Within PET-OMat-S (machine-learned potential), CdSiO3 (#148) (at the lattice parameters of ZnSiO3) is found to have a bulk modulus of 305 GPa. PtZr2S6 (#162) was studied in HSE06+D3, where its lattice constant a equals 6.156 Å, its lattice constant c equals 6.092 Å, its density equals 4.733 g/cm³, its mean distance to the nearest neighbour equals 2.444 Å, its shortest distance from Pt to its first shell of neighbours equals 2.413 Å and its longest distance from Pt to its first shell of neighbours equals 2.413 Å. AlSrBa2O (#123) was studied in DFT (r2SCAN), where its bulk modulus equals 37 GPa. Ti2ReS2Se4 (#156) was studied in DFT (LDA), where its density of states within about 0.2 eV of the Fermi level equals 0.417 states/eV per atom. NiCu2MnTe4 (#111) was studied in hybrid DFT (HSE06), where its net moment equals 0.00 μB/atom. Within DFT (PBEsol), Fe4C3O (#166) is found to have a volume of 8.0 Å³/atom. Within DFT (PBEsol), YGa (Cmcm) is found to have a volume of 23.1 Å³/atom. Experiment gives it a volume of 23.79 Å³/atom (diffraction). Within PET-MAD-S 1.6 (machine-learned potential), AlGaIn4Sb6 (#8) is found to have a volume of 33.0 Å³/atom. RhPtCuAl6 (P4mm) was studied in DFT (r2SCAN), where its energy of formation equals -0.49 eV/atom. Within EAM (force field), PtAg7 (#12) is found to have a lowest optical phonon at the zone centre (negative if imaginary) of 54.17 cm⁻¹. PtCo (#164) was studied in TASK, where its density of states within about 0.2 eV of the Fermi level equals 0.646 states/eV per atom, its mean Fermi velocity equals 5.224 10⁵ m/s, its spin polarisation near the Fermi level equals -47.62 % and its largest spin moment on one atom equals 2.087 μB. When PtCo (CuAuI type, P4/mmm) is measured, the ordered moment is 1.6 μB (for Co, atomically ordered). Sn2Be2P3Sb (#5) was studied in hybrid DFT (HSE06), where its mean electron mass equals 0.34 m_e. Mn (#194) (pressure: 10 GPa, input structure: P63/mmc) was studied in DFT (PBEsol), where its volume equals 10.0 Å³/atom. In experiments on Mn (I-43m) at ambient pressure, the volume is 12.20 Å³/atom (diffraction). D022 Pt3V (#139) (alternating spin-up and spin-down (001) planes) was studied in DFT (r2SCAN), where its density of states within about 0.4 eV of the Fermi level equals 0.865 states/eV per atom and its largest spin moment on one atom equals 1.273 μB. In experiments on Pt3V (phase not stated), the ordered moment is 1 μB (for V, 1.7 K, atomically ordered). C4H6I2N2Zn (#63) (0.5 GPa) was studied in rVV10, where its volume equals 16.1 Å³/atom. Experimentally, C4H6I2N2Zn (Cmcm) at ambient pressure has a volume of 17.37 Å³/atom (220 K, diffraction). Within DFT (r2SCAN), GeZrO3 (#160) (remark: doubtful: two programs disagree under PBEsol) is found to have an energy of formation of -2.66 eV/atom.